Simulation summary

crystal  symmetry  case  functional  remark  result  lab value
Gd2B3C2  Cmmm, orthorhombic  -  HSE06 hybrid DFT  -  electronic density of states near the Fermi level (within about 0.2 eV) 0.211 states/eV per atom; spin polarization near the Fermi level 11.05 %; maximum local spin moment 7.057 μ_B  -
Hf2Pt2Se3Te5  P1, triclinic  vanadium substituting for Pt (site 2 of 2), 1 in 4  rVV10  -  spin polarization near the Fermi level 28.29 %  -
Mn21Au2C6  R3m, rhombohedral  close pair  r2SCAN meta-GGA  doubtful  electronic density of states near the Fermi level (within about 0.4 eV) 0.750 states/eV per atom; spin polarization near the Fermi level 4.10 %; net spin magnetisation per cell 12.86 μ_B; maximum local spin moment 3.052 μ_B  -
Cd3HgS2SeTe  Amm2, orthorhombic  -  DFT (PBEsol)  -  formation energy -0.4 eV per atom  -
ZrTiMo2C4(010) surface  C2/m, monoclinic  4.6 Å film  DFT (PBEsol)  -  vacuum work function 4.0 eV  -
KCNS  -  thin film exposing the (010) face, about 13 Å thick, with O for the outermost S  HSE06@PBE  -  valence band maximum below the vacuum level 6.4 eV  -
Rb2GeClBr3(100) surface  Immm, orthorhombic  7.8 Å film  PET-OMat-S (machine-learned potential)  -  γ_surf 0.1 J/m2  -
CrPt5(101) surface  P4/mmm, tetragonal  10.6 Å film  HSE06 hybrid DFT  -  net magnetic moment μ 0.4 μB/atom  -
KAgReBr3Cl3  P1, triclinic  -  HSE06 hybrid DFT  -  formation energy -0.9 eV per atom  -
Rh5In6  Immm  -  PET-MAD-S 1.6 (machine-learned potential)  -  volume per atom 18 Å³ per atom  -
ZrTiMoCu  F-43m, cubic  neutral Cu-on-Zr antisite (Cu_Zr), 32-atom cell  BEEF-vdW  -  electronic density of states near the Fermi level (within about 0.4 eV) 0.830 states/eV per atom  -
Cd5HgS4Se2  P3m1, trigonal  neutral Cd vacancy (V_Cd) (site 4 of 5), 36-atom cell  HSE06 hybrid DFT  doubtful: the moment doesn't fit the electron count, so bands are partly filled on this k-mesh  calculated largest gap near EF 1.098 eV; calculated occupied-unoccupied gap 0.000 eV; net spin magnetisation per cell 1 μ_B; maximum local spin moment 0.454 μ_B  -
Ba2PbNb2O8  R-3m, rhombohedral  -  MACE-MPA-0 (machine-learned potential)  -  volume per atom 18 Å³ per atom  -
1T-SnSe2  P-3m1  -  r²SCAN+SOC  -  calculated largest gap near EF 0.856 eV; calculated occupied-unoccupied gap 0.856 eV  band gap = 1.03 eV (n-type)
Ba2ThCu2S5  C2/m, monoclinic  Mn substituting for Cu (Mn_Cu), 1 in 6  HSE06 hybrid DFT  -  calculated largest gap near EF 1.274 eV; calculated occupied-unoccupied gap 0.276 eV; net spin magnetisation per cell 4 μ_B; maximum local spin moment 4.202 μ_B  undoped Ba2ThCu2S5 (C2/m): band gap = 1.86 eV (single crystal, single-crystal optical measurement)
AgAlTe2  I-42d  Ti substituting for Ag, 1 in 8  DD-r²SCANH  doubtful: the moment doesn't fit the electron count, so bands are partly filled on this k-mesh  calculated largest gap near EF 1.584 eV; calculated occupied-unoccupied gap 0.000 eV; net spin magnetisation per cell 2.75 μ_B; maximum local spin moment 1.875 μ_B  undoped AgAlTe2 (chalcopyrite, I-42d): band gap = 2.27 eV (300 K)
CoCuInBi(010) surface  Pmc21, orthorhombic  5.5 Å film  PET-OMat-S (machine-learned potential)  -  γ_surf 0.4 J/m2  -
WO2  Pbcn, orthorhombic  -  vdW-DF-cx  -  electronic density of states near the Fermi level (within about 0.4 eV) 0.304 states/eV per atom  -
Cu2GeS3  Imm2, orthorhombic  Si substituting for Cu (Si_Cu), 10% Si  r2SCAN meta-GGA  -  length of lattice vector a 4.028 Å; unit cell dimension b 11.06 Å; c 5.093 Å; ⟨d⟩ from the doped site to its 4 NNs 2.167 Å; ΔV_atom/V_atom 3.286 %  -
PdAl2  Fm-3m  Pt substituting for Pd, 6.25% Pt  r2SCAN meta-GGA  -  length of lattice vector a 5.902 Å; ⟨d⟩ from the doped site to its 8 NNs 2.552 Å; ΔV_atom/V_atom -0.012 %  -
Tl2MnCl2Br4  I4/mmm  (101) surface, 17.1 Å film  HSE06 hybrid DFT  -  maximum local spin moment 3.392 μ_B  -
YbBr2(010) surface  Pnnm, orthorhombic  10.1 Å film  DFT (PBEsol)  -  γ_surf 0.3 J/m2  -
cubic CaSiO3 perovskite  -  Bi substituting for Si (Bi_Si), 1 in 8  DFT (PBEsol)  doubtful  net spin magnetisation per cell 0.481 μ_B; maximum local spin moment 0.103 μ_B  -
Hf6NO  P-31c, trigonal  -  r2SCAN meta-GGA  -  length of lattice vector a 5.563 Å; c 10.29 Å  -